When CuInI4 (R-3m) is calculated with DFT-PBEsol, the calculated band gap is 0.00 eV.
When CdI2-type SnSe₂ (ε_[11̄00] = +1.5%, uniaxial) is calculated with PBE+D3(BJ), the volume is 25.6 Å³/atom. As measured, unstrained SnSe2 (P-3m1) has a volume of 25.64 Å³/atom (diffraction).
We ran rVV10 on a two-dimensional crystal of MoW₂S₆ (biaxially strained in plane by -0.5%) and found that its electron affinity is 3.96 eV.
When SnZnO₃ (R32) ((0001) in-plane biaxial strain of +2.4%, no out-of-plane cell relaxation) is calculated with DFT-PBE, the mean distance to the nearest neighbour is 2.087 Å, the shortest distance from Zn to its first shell of neighbours is 2.090 Å and the longest distance from Zn to its first shell of neighbours is 2.090 Å.
We ran r2SCAN+D3(BJ) on ZrSeS (P3̄m1) and found that its energy of formation is -1.52 eV/atom.
When spinel Rh₂MnO₄ is calculated with DFT-PBEsol, the volume is 11.1 Å³/atom.
When WMo3S8 (Pmm2) is calculated with MACE-MPA-0+D3(BJ) (machine-learned potential), the energy of formation is -0.98 eV/atom.
When RuO4 (C2/c) (-0.8% uniaxial strain along [001]) is calculated with PET-OMAD-S+D3(BJ) (machine-learned potential), the volume is 14.8 Å³/atom.